Computed values

formula & symmetry & case & experiment & method & remark & result \\
\hline
cubic ZnTe & - & - & volume 28.08 Å³/atom (diffraction) & DFT (LDA) & - & volume 27 Å³ per atom \\
Zn4As2IBr & I-4 & -1.6% biaxial strain in the (100) plane & - & GW (G0W0 from HSE06) & - & theoretical smallest direct gap 2.619 eV \\
ZrRh & Cmcm, no. 63 & - & - & DFT-r2SCAN & - & lattice constant a 3.218 Å; lattice constant b 10.05 Å; lattice constant c 4.454 Å; density 8.951 g/cm³; mean distance to the nearest neighbour 2.674 Å \\
CaInSeS & R3m & - & - & r2SCAN+SOC & - & energy of formation -1.3 eV per atom \\
AsS2 & C2/m & on the lattice of SbS2 & - & DFT (LDA) & without LO-TO splitting & top optical phonon 452 cm⁻¹ \\
Ti₃SnN₂ & P6₃/mmc, no. 194 & - & - & r2SCAN+SOC & - & volume 13 Å³ per atom \\
KRbAgRhF₆ & F-43m, no. 216 & - & - & DFT-PBEsol & - & volume 16 Å³ per atom \\
ScInW₂O₈ & P-3m1, no. 164 & at 6 GPa & - & DFT (LDA) & - & theoretical smallest direct gap 2.460 eV \\
InS & C2/m, no. 12 & - & InS (Pnnm): highest zone-centre phonon 317.6 cm⁻¹ (single crystal, 300 K, Raman scattering) & r2SCAN+D3(BJ) & without LO-TO splitting & top optical phonon 312 cm⁻¹ \\
RhClBr₂ & C2/m, no. 12 & - & - & SCAN+rVV10 & - & mean electron mass 1.19 electron masses \\
TiTaNb & P3m1, no. 156 & - & - & PET-OMat-S (machine-learned potential) & - & energy of formation 0.0 eV per atom \\
B3 AlAs & - & - & volume 22.67 Å³/atom (diffraction) & LAK & - & volume 24 Å³ per atom \\
MgTi4AlC2 & P-6m2 & - & - & DFT-HSE06 & - & density of states within about 0.2 eV of the Fermi level 0.361 states/eV per atom \\
As4O2SeS3 & P1 & - & - & r2SCAN+D4 & doubtful: it includes the strain energy of another functional's geometry & energy of mixing from As2OS2 and As2OSe2 in the P1 structure 5.098 meV/atom \\
Ba10MgCd & I4/mmm & - & - & MACE-MPA-0 (machine-learned potential) & - & shear modulus (Hill average) 6.87 GPa; Young's modulus (Hill average) 17.37 GPa; elastic constant C11 21.69 GPa; elastic constant C12 7.77 GPa; elastic constant C13 8.88 GPa; elastic constant C33 16.46 GPa \\
CaIrAl₄Si₂ & P4/mmm, no. 123 & - & - & DFT-HSE06 & - & theoretical band gap 0.0 eV \\
ordered GaP₀.₂As₀.₄Sb₀.₄ & Imm2, no. 44 & - & - & PET-OMat-S (machine-learned potential) & - & lowest optical phonon at the zone centre (negative if imaginary) 53.08 cm⁻¹ \\
AlSiCN & P3m1, no. 156 & - & - & M06-HF & - & theoretical smallest direct gap 10.68 eV \\
NaPbSb & F-43m, no. 216 & - & - & DFT-PBEsol & - & elastic constant C11 38.71 GPa; elastic constant C12 26.56 GPa; elastic constant C44 -4.33 GPa \\
Rb₂SrPb₂Se₄ & C2/m, no. 12 & - & - & DFT-PBEsol & - & mean electron mass 0.30 electron masses \\
PtPd₆Au & Fm-3m, no. 225 & - & - & DFT-HSE06 & - & volume 15 Å³ per atom \\
CsKLi2Se2 & P4mm & - & - & PET-MAD-S 1.6 (machine-learned potential) & - & elastic constant C44 8.79 GPa; Poisson's ratio (Hill average) 0.231; longitudinal speed of sound in a polycrystal 3.079 km/s; transverse speed of sound in a polycrystal 1.822 km/s; elastic Debye temperature 198.8 K \\
ordered Mg₀.₅Hg₀.₅S & P-4m2, no. 115 & - & - & DFT-r2SCAN & - & lattice constant a 4.122 Å; lattice constant c 5.710 Å; density 4.947 g/cm³; mean distance to the nearest neighbour 2.479 Å; shortest distance from Hg to another atom 2.568 Å \\
SrHfO3 & Cmcm & +3% biaxial strain in the (001) plane & unstrained SrHfO3 (cubic perovskite, Pm-3m): band gap 6.1 eV & DD-r2SCANH+SOC & - & theoretical band gap 5.6 eV \\
K₂ThCu₂S₄ & C2/m, no. 12 & under biaxial strain of +0.5% in the (100) plane & unstrained K2ThCu2S4 (C2/m): band gap 2.17 eV (optical measurement) & CAM-B3LYP+SOC & - & theoretical smallest direct gap 4.855 eV \\
WPt₅ & P-62m, no. 189 & at 6 GPa & - & CHGNet 0.3.0 (machine-learned potential) & without LO-TO splitting & top optical phonon 147 cm⁻¹ \\
scheelite LuNbO₄ & I4₁/a, no. 88 & - & - & DFT-HSE06 & - & highest zone-centre vibration of the computed cell 819.8 cm⁻¹ \\
Ba5Bi2OTe & P4/mmm & - & - & DFT-r2SCAN & - & energy of formation -1.8 eV per atom \\
Sr2CN2F2 & P-3m1 & +0.5% uniaxial strain along [1-100] & - & DFT-r2SCAN & - & lowest optical phonon at the zone centre (negative if imaginary) 69.51 cm⁻¹ \\
Ga2Sb2Te5Se & Cm & - & - & PET-OMat-S+D3(BJ) (machine-learned potential) & - & volume 32 Å³ per atom \\
V₂S₅ & P2₁/m, no. 11 & - & - & HSE06+D3(BJ) & - & volume 19 Å³ per atom \\
PbB2SnO6 & R-3 & - & - & PET-OMAD-S (machine-learned potential) & - & volume 12 Å³ per atom \\